Computed values

| formula | space group | case | method | result | experiment |
|---|---|---|---|---|---|
| VNb₂TaO₁₀ | Pm, No. 6 | - | PET-MAD-S 1.6 (machine-learned potential) | lowest Γ-point phonon frequency excluding acoustic modes (imaginary reported as negative) -175.6 cm⁻¹ | - |
| SnAuInLi | F4̄3m, No. 216 | - | r²SCAN | ρ 8.885 g/cc; average nearest-neighbor distance 2.983 Å; a 6.890 Å; mean distance between the indium site and the 8 closest atoms 2.983 Å | - |
| kesterite SnZnCu₂S₄ | - | - | MACE-MPA-0 (machine-learned potential) | mean atomic volume 20.4 A^3/atom | volume = 20.02 Å³/atom (293 K, diffraction) |
| Ga₂Co₃Fe₃C | P4mm, No. 99 | (001) in-plane biaxial strain of +0.5% | PBEsol | density of states within about 0.2 eV of the Fermi energy 0.706 states/eV per atom; spin polarization near E_F -59.66 %; largest atomic spin magnetic moment 2.469 μB | - |
| wurtzite ZnSe | - | - | mBJ | theoretical minimum direct band gap 2.915 eV | band gap = 2.8 eV (wurtzite, 0 K, direct) |
| PtVSi | F4̄3m, No. 216 | lattice parameters set to VNiSi values | MACE-MPA-0 (machine-learned potential) | incompressibility 379 GPa | - |
| Na₆SbAsO₈ | P23, No. 195 | - | PBEsol | hole effective mass m_h* harmonically averaged over directions 3.979 m0 | - |
| SiP₂O₇ | P6₃/m, No. 176 | (0001) in-plane biaxial strain of -1.5% | PBEsol | perpendicular strain ε_⊥ along the (0001) normal 0.434 % | - |
| WHfO₄ | P4/mmm, No. 123 | - | PBE | E_f -2.40 eV/atom | - |
| SnY₂SiO₇ | Cm, No. 8 | lattice parameters set to Y₂GeSiO₇ values | PBE | average electron effective mass 0.52 m0 | - |
| YSe | Fm3̄m, No. 225 | lattice parameters set to YS values | PBEsol | density of states within about 0.2 eV of the Fermi energy 0.416 states/eV per atom; mean Fermi velocity ⟨v_F⟩ 9.733 10⁵ m/s; Drude plasma energy ħω_p averaged over directions 7.224 eV; product of resistivity and electron mean free path, averaged over directions 9.525 10⁻¹⁶ Ω m² | - |
| InSe | R3m, No. 160 | (0001) in-plane biaxial strain of +0.75% | PBE+D3(BJ) | mean atomic volume 29.3 A^3/atom | - |